crystal & symmetry & case & method & result & experimental value \\
\hline
trigonal Ag$_3$In$_2$ & P$\bar{3}$m1, #164 & - & MACE-MPA-0 (machine-learned potential) & G$_{VRH}$ 13.00 GPa; polycrystalline Young's modulus (Hill) 36.26 GPa; elastic stiffness c11 76.97 GPa; elastic stiffness c12 53.00 GPa; elastic stiffness c13 36.42 GPa; elastic stiffness c33 110.2 GPa & - \\
TlPbBr3 & Pnma & - & DFT-r2SCAN & electron effective mass m* 0.42 m₀ & - \\
orthorhombic Mn$_3$FeCo$_2$Ni$_6$ & Pmm2, #25 & (001) plane strained biaxially by -1% & PET-OMat-S (machine-learned potential) & strain energy per atom 2.406 meV per atom; ⟨σ$_∥$⟩ (tension positive) -3.411 GPa & - \\
B2 NiMn & - & +1% [001] uniaxial strain & v2-sregTM & theoretical bandgap 0.00 eV & unstrained NiMn (L1_0, P4/mmm): band gap 0 eV (a metal, no gap) \\
Nb$_7$Co$_6$ μ phase & - & +1% [1$\bar{1}$00] uniaxial strain & DFT-r2SCAN & volume 14.1 Å³/atom & - \\
3R-MoS$_2$ & - & shear strain of +2.25% between the [11$\bar{2}$0] and [0001] directions & rev-vdW-DF2 & harmonic mean of the directional hole effective masses 0.752 m₀; strain energy per atom 0.508 meV per atom; shear stress 0.404 GPa & unstrained MoS2 (2H, P63/mmc): hole mass 0.8 m_e (in the basal plane, 20 K, ARPES) \\
AgZn5 & Cmmm & -2.25% uniaxial strain along [010], other dimensions held & DFT-r2SCAN & D(E) averaged from about 0.2 eV below to about 0.2 eV above E$_F$ 0.280 states/eV per atom; strain energy per atom 3.587 meV per atom; uniaxial stress σ (positive in tension) -3.391 GPa & - \\
rhombohedral AgCuCl$_6$ & R$\bar{3}$, #148 & at 3 gigapascals & DFT-r2SCAN & volume 20.4 Å³/atom & - \\